DFT results

Calculations on monoclinic Cl2HgPb2S2 (space group C2/m, No. 12) (ε_biax = +3% in the (001) plane) with SevenNet-l3i5 (machine-learned potential) yield an E(ε) − E(0) of 6.590 meV per atom and a ⟨σ∥⟩ (tension positive) of 1.019 GPa. Calculations on C16H16N2S4 (space group P-1) (at 2 GPa) with rVV10 yield an atomic volume of 9.5 Å³ per atom. Calculations on orthorhombic MoO8V2 (space group Cmm2, No. 35) (+1.5% uniaxial deformation along [100]) with DFT-r2SCAN (remark: doubtful) yield a lattice constant b of 19.13 angstrom, a unit-cell parameter c of 4.042 angstrom and a minimum distance from Mo to its nearest neighbors of 1.704 angstrom. Measurements on MoO8V2 (Cmm2) find a = 3.62, b = 19.4, c = 4.13 Å (diffraction, on the paper's own axes). With DFT-PBEsol, we obtain for monoclinic Ag2AuSn4 (space group C2/m, No. 12) an E_form of -0.09 eV per atom. Calculations on Pb2ScO3F (space group P4/nmm) with DFT-r2SCAN yield a CBM effective mass of 0.47 mₑ. With SevenNet-0 (machine-learned potential), we obtain for monoclinic magnesium tungsten oxide (ε_biax = -0.5% in the (001) plane) an E(ε) − E(0) of 0.373 meV per atom and a ⟨σ∥⟩ (tension positive) of -1.038 GPa. With r²SCAN+SOC, we obtain for BaLa2Ir (space group R-3m) (-1% biaxial strain in the (0001) plane) an atomic volume of 40.9 Å³ per atom. With DFT-r2SCAN, we obtain for tetragonal ordered SrPdGe0.5Si0.5 (space group P4mm, No. 99) a density of states within about 0.2 eV of the Fermi energy of 0.664 states/eV per atom. Calculations on trigonal Nb2SeTe5Zr (space group P3m1, No. 156) with r²SCAN+D3(BJ) yield a density of states within about 0.2 eV of the Fermi energy of 0.603 states/eV per atom. With vdW-DF-cx, we obtain for MgSc4InC2 (space group P-6m2) a density of states within about 0.2 eV of the Fermi energy of 0.705 states/eV per atom. With EAM (force field), we obtain for tetragonal Cu3Ti2 (space group I4/mmm, No. 139) (ε_biax = +1% in the (001) plane) an E(ε) − E(0) of 0.406 meV per atom and a ⟨σ∥⟩ (tension positive) of 0.517 GPa. With PET-OMAD-S (machine-learned potential), we obtain for monoclinic BaGeS4Zn (space group P21/m, No. 11) an atomic volume of 23.9 Å³ per atom. With DFT (LDA), we obtain for perovskite strontium ferrate(IV) a net spin moment of 0.65 μB/atom. As measured, it has a saturation moment per atom of 0.7 μB (in a saturating field, 4 K, pulsed-field magnetization along [111]). With DFT-HSE06, we obtain for monoclinic Ba2MnO8P2 (space group C2/m, No. 12) ((001) plane strained biaxially by +1.6%, remaining dimensions unchanged) a mean nearest-neighbour distance of 1.765 angstrom, a minimum distance from O to its nearest neighbors of 1.525 angstrom and a d_max from O to its first coordination shell of 1.558 angstrom. Calculations on FeCo4In5 (space group P4/mmm) with DFT-r2SCAN yield a net spin moment of 0.58 μB/atom. Calculations on cubic Br6CaK2Pb (space group Fm-3m, No. 225) with DFT-HSE06 yield a CBM effective mass of 0.43 mₑ. Calculations on wurtzite manganese(II) telluride (ε_biax = -2% in the (10-10) plane) with LAK (remark: not the ground state) yield a net spin moment of 2.50 μB/atom. With DFT (LDA), we obtain for monoclinic MoS2Se4Sn2 (space group C2/m, No. 12) (remark: doubtful: it includes the strain energy of another functional's geometry) an E_form of -0.39 eV per atom. With PET-OMat-S (machine-learned potential), we obtain for tetragonal Al3As2CuSe2 (space group P-4m2, No. 115) an atomic volume of 22.8 Å³ per atom. With HSE12, we obtain for cubic AuCu4Hf (space group F-43m, No. 216) a density of states within about 0.2 eV of the Fermi energy of 0.335 states/eV per atom. Calculations on rhombohedral ordered Mg0.25Cd0.25Zn0.5S (space group R3m, No. 160) (ε_biax = +1.5% in the (0001) plane) with DFT (LDA) yield a hole eff. mass (directional harmonic avg.) of 0.486 mₑ. With HISS, we obtain for cubic BaZrO3 (space group Pm-3m) a CBM effective mass of 0.49 mₑ. With r²SCAN+D3(BJ), we obtain for triclinic CH8N4O4S (space group P-1, No. 2) (under 0.5 GPa) (remark: doubtful) a hole eff. mass (directional harmonic avg.) of 4.811 mₑ. Calculations on cubic dinickel silicide (Ni2Si) (space group Fm-3m, No. 225) (same cell size and shape as Pd2Si) with DFT-HSE06 yield a net spin moment of 0.00 μB/atom.